DFT results

| crystal | space group | system | experimental value | functional | long-wave refractive index by independent particles | long-wave birefringence by independent particles |
|---|---|---|---|---|---|---|
| InAsS3 | Cmc2_1 | gap: own, wavelength: 1064, thickness: 500 | - | r2SCAN with independent particles and HSEsol's gap, at long wavelengths | 3.083 | 0.307 |
| sodium wolframate (Na2WO4) | Fd-3m | gap: HSE06, wavelength: 589, thickness: 500 | refractive index = 1.679 (powder, at 589 nm, grain immersion) | r2SCAN with independent particles and HSE06's gap, at long wavelengths | 1.793 | 0.000 |
| murdochite-type Ni6MnO8 | Fm-3m | gap: own, wavelength: 589, thickness: 200 | - | r2SCAN+U with independent particles and r2SCAN+U's gap, at long wavelengths | 2.35 | 0.006 |
| GaCdSbTe | Pmn2_1 | gap: HSE06, wavelength: 589, thickness: 500 | - | r2SCAN with independent particles and HSE06's gap, at long wavelengths | 3.22 | 0.055 |
| FeCuO3 | R-3 | gap: HSE06, wavelength: 193, thickness: 500 | - | r2SCAN+U with independent particles and HSE06's gap, at long wavelengths | 3.15 | 0.095 |
| ordered In0.75Al0.25P | I-42m | gap: HSE06, wavelength: 589, thickness: 500 | - | r2SCAN with independent particles and HSE06's gap, at long wavelengths | 2.91 | 0.010 |
| V4O13P2 | P1 | gap: HSE06, wavelength: 365, thickness: 500 | - | r2SCAN+U with independent particles and HSE06's gap, at long wavelengths | 2.16 | 0.123 |
| CdTl2GeTe4 | I-42m | gap: HSE06, wavelength: 589, thickness: 500 | - | r2SCAN with independent particles and HSE06's gap, at long wavelengths | 3.279 | 0.101 |